DFT results

La$_{2}$MgGeO$_{6}$(11-20) (R-3) by r²SCAN -> surface energy per unit area 1.23 J/m2
AlTaO4 (I41md) by r²SCAN -> theoretical band gap 3.22 eV
Sc$_{3}$TiC$_{2}$ (R-3m) by r²SCAN -> compression modulus 96 GPa
β-SnSe (Cmcm) by r2SCAN+rVV10 -> cell volume per atom 26.4 Å3/atom; vs experiment: SnSe (Fm-3m): volume = 27.27 Å³/atom (diffraction)
CoNi$_{3}$Ge$_{4}$ (Pmn2$_{1}$) by r²SCAN -> cell volume per atom 13.2 Å3/atom
ordered Mg$_{0.75}$Hg$_{0.25}$SO$_{4}$ (P-4m2) by HSE -> theoretical band gap 5.72 eV
Cs$_{3}$ReO$_{5}$ (Cmcm) by r²SCAN -> cell volume per atom 21.7 Å3/atom
chalcopyrite ZGP(110) (I-42d) by r2SCAN+rVV10 -> surface energy per unit area 1.04 J/m2
ReGaSi (P4/nmm) by r²SCAN -> shear modulus 171 GPa, elastic modulus (E) 408 GPa
AgInF$_{6}$ (R-3) by r2SCAN+rVV10 -> shear modulus 23 GPa, elastic modulus (E) 59 GPa
HgAl$_{2}$SiO$_{6}$ (C2) by r²SCAN -> magnetization M 0.00 Bohr magnetons per atom
TlAgHg$_{2}$S$_{4}$ (Pmn2$_{1}$) by r2SCAN+rVV10 -> density 6.86 g/cm^3, energy above the convex hull of competing phases 38 meV/atom, cohesive energy (E$_{coh}$) 2.61 eV atom⁻¹
Ti$_{4}$Ta$_{2}$Sn$_{3}$C$_{4}$ (P-6m2) by DFT-LDA -> density 8.84 g/cm^3, energy above the convex hull of competing phases -30 meV/atom, N(E$_{F}$) 0.36 per eV per atom
Ba$_{2}$ThSb$_{2}$O(001) (Immm) by r2SCAN+rVV10 -> surface energy per unit area 0.40 J/m2
Bi23MoSbAs7Te24 (Cm) by r2SCAN+rVV10 -> density 7.59 g/cm^3, energy above the convex hull of competing phases 100 meV/atom, cohesive energy (E$_{coh}$) 2.78 eV atom⁻¹
Ba6NiGe14Si9O54 (P3) by r²SCAN -> density 4.41 g/cm^3, energy above the convex hull of competing phases 24 meV/atom, cohesive energy (E$_{coh}$) 5.57 eV atom⁻¹
FeSi$_{15}$H$_{14}$ (P1) by HSE -> theoretical smallest direct gap 2.68 eV
ScHf$_{4}$TaO$_{12}$ (P2$_{1}$2$_{1}$2) by HSE -> density 8.66 g/cm^3, energy above the convex hull of competing phases 28 meV/atom
RbSc$_{15}$O$_{4}$ (P-6m2) by r²SCAN (remark: the magnetic order is undecided) -> magnetization M 0.39 Bohr magnetons per atom
La6Rh5 (P-31c) by r²SCAN -> theoretical band gap 0.00 eV
zinc hexafluorostannate (ZnSnF$_{6}$) (R-3) by r²SCAN -> density 4.66 g/cm^3, energy above the convex hull of competing phases -78 meV/atom, cohesive energy (E$_{coh}$) 3.94 eV atom⁻¹
BeAl2O4 (Imma) by HSE -> theoretical band gap 6.97 eV; vs experiment: BeAl2O4 (Pnma): band gap = 9.0 eV (single crystal, 300 K, estimate from VUV reflection and luminescence excitation spectra)
cubic inverse perovskite Ca$_{3}$SiO(211) by GGA-PBEsol -> electron work function 2.31 eV
HfTi$_{2}$Hg$_{4}$ (I4/mmm) by r²SCAN -> max. atomic moment 1.06 Bohr magnetons, saturation magnetization 0.00 T, absolute spin polarisation at the Fermi level 0.00 %, energy change from FM to the most stable non-FM ordering -8 meV per magnetic atom